Computed values

monoclinic GeSiO4 (C2) by GLLB-SC => calculated minimum direct energy gap 7.912 eV
trigonal ScGaN2 (scandium gallium nitride) (P3m1) by HSE06 => calculated E_g 3.1 eV
double perovskite NaLa2TaO6 by HSE06@PBE => calculated minimum direct energy gap 6.295 eV
orthorhombic Fe2CoPt3Ni2 intermetallic (Pmm2), applied [001]–[010] shear of +6.75% by LDA => density of states within about 0.2 eV of the Fermi energy 0.822 states/eV per atom, spin polarization near the Fermi level -46.11 %, maximum local spin moment 2.970 μB
Mn11HgO16 (C2) by PBE+U => magnetic moment 0.2 μB/atom
rhombohedral Zr4HfO10 (zirconium hafnium oxide) (R-3m), (0001)-plane biaxial strain: -1% by PBEsol => lattice strain Δd/d_0 of the (0001) planes 1.244 %
KYZr2O6 (Amm2) by LAK => ΔE_f -3.5 eV per atom
orthorhombic Ni2InSb (nickel indium antimonide) (Pmm2), pressure: 4 GPa by optB88-vdW => density of states within about 0.2 eV of the Fermi energy 0.395 states/eV per atom, mean Fermi velocity ⟨v_F⟩ 5.371 10⁵ m/s
delafossite copper(I) aluminate (R-3m) by GW (G0W0@PBE) => calculated E_g 3.0 eV
ZrPtSi (Pnma), +3% biaxial strain in the (001) plane, other dimensions held by PBEsol (remark: without LO-TO splitting) => ω_max(Γ) 353 cm^-1
3C-SiC (F-43m) by GFN1-xTB (tight binding) (remark: without LO-TO splitting) => ω_max(Γ) 687 cm^-1 [experiment: highest zone-centre phonon 797.5 cm⁻¹ (3C (zinc blende), 292 K, FTIR reflectance)]
ZnSnO2 (P4mm) by PBE+D3(BJ) (remark: doubtful) => orientationally averaged effective hole mass (harmonic average) 1.099 mₑ
tetragonal MnFeNi6 intermetallic (P4/mmm), (110)-plane biaxial strain: +3.6% by MACE-MPA-0 (machine-learned potential) => volume per atom 12 A^3/atom
tetragonal ZrTi2N3 (zirconium titanium nitride) (I4/mmm), (001)-plane biaxial strain: -1% by r2SCAN => volume per atom 10 A^3/atom
rhombohedral FeCoNi2 intermetallic (R3m) by MACE-MPA-0 (machine-learned potential) => lowest optical phonon frequency at Γ (imaginary shown as negative) 97.20 cm^-1
orthorhombic Sr2ZrTiO6 (strontium zirconium titanium oxide) (Pmm2), pressure: 8 GPa by r2SCAN => volume per atom 13 A^3/atom